Calculated properties

Crystal	Space group	System	Functional	Result	measured
InB3N4	P-43m	-	LDA	mean electron effective mass 0.94 electron masses	-
rutile SnO2	P42/mnm	-2% biaxial strain in the (001) plane	MACE-MPA-0+D3(BJ) (machine-learned potential)	volume 12.0 Å³ per atom	unstrained SnO2 (P42/mnm): volume 11.91 Å³/atom (diffraction)
rock-salt lanthanum monosulfide	Fm-3m	-	SevenNet-l3i5 (machine-learned potential)	formation energy -2.17 eV per atom	formation enthalpy -109 kcal/mol (298 K)
D022 TaNi3	I4/mmm	-	vdW-DF	volume 12.9 Å³ per atom	volume 12.26 Å³/atom (diffraction)